Calculated properties

With r²SCAN, we obtain for Ba$_5$O$_{12}$Pa$_3$ (P$\bar{6}$2m, No. 189) a bulk modulus of 92 GPa.
Calculations on BeHg$_2$Te$_3$ (Cmc2$_1$, No. 36) with r2SCAN+rVV10 yield a bulk modulus of 48 GPa.
With r²SCAN, we obtain for La$_2$MoN$_3$ (Immm, No. 71) a bulk modulus of 154 GPa.
Calculations on Hg$_2$Mg$_3$Na (Pmma, No. 51) with r²SCAN yield a bulk modulus of 42 GPa.
Calculations on BiSc$_2$Tm (P4/mmm, No. 123) with r²SCAN yield a bulk modulus of 59 GPa.
Calculations on As$_4$Ga$_2$MgPb (I$\bar{4}$2m, No. 121) with r2SCAN+rVV10 yield a bulk modulus of 60 GPa.
Calculations on CoFeNi$_3$ (Cmcm, No. 63) with r²SCAN yield a bulk modulus of 212 GPa.
With r²SCAN, we obtain for CsCl-type AlSc a bulk modulus of 82 GPa.
Calculations on CaO$_4$Sn$_2$ (Imma, No. 74) with r²SCAN yield a bulk modulus of 77 GPa.
With r²SCAN, we obtain for S$_2$Y$_4$Zn (Cmcm, No. 63) a bulk modulus of 75 GPa.
With r²SCAN, we obtain for Fe5Ni7 (C2/m) a bulk modulus of 195 GPa.
With r2SCAN+rVV10, we obtain for RhPd3Bi8 (P2/m) a bulk modulus of 85 GPa.
With r²SCAN, we obtain for RbLaFe4As4 (P4/mmm) a bulk modulus of 52 GPa.
With r²SCAN, we obtain for AuNiSb$_4$ (P2$_1$/c, No. 14) a bulk modulus of 89 GPa.
Calculations on BrSbSr (P2$_1$/m, No. 11) with r2SCAN+rVV10 yield a bulk modulus of 39 GPa.
With r²SCAN, we obtain for YAG (Y3Al5O12) (Ia-3d) a bulk modulus of 187 GPa. Experiment gives Y3Al5O12 (Ia-3d) a bulk modulus of 186 GPa (garnet).
With r²SCAN, we obtain for Ag5Zn4In (P4/mmm) a bulk modulus of 96 GPa.
Calculations on CoK$_4$Mo$_3$O$_{12}$ (P$\bar{1}$, No. 2) with r2SCAN+U yield a bulk modulus of 28 GPa.
With r²SCAN, we obtain for NpBi3 (I4/mmm) a bulk modulus of 55 GPa.
With r2SCAN+rVV10, we obtain for AsInSeZn (R3m, No. 160) a bulk modulus of 61 GPa.
With r²SCAN, we obtain for Al$_5$FeMn$_4$ (P4/mmm, No. 123) a bulk modulus of 104 GPa.
Calculations on K2SrMgSb2 (Pmc21) with r2SCAN+rVV10 yield a bulk modulus of 26 GPa.
Calculations on GaNZr$_3$ (Cmcm, No. 63) with r²SCAN yield a bulk modulus of 153 GPa.
Calculations on copper(II) orthovanadate (Cu$_3$V$_2$O$_8$) (P$\bar{1}$, No. 2) with r2SCAN+U yield a bulk modulus of 92 GPa. Experiment gives it a bulk modulus of 52 GPa (high-pressure synchrotron X-ray diffraction).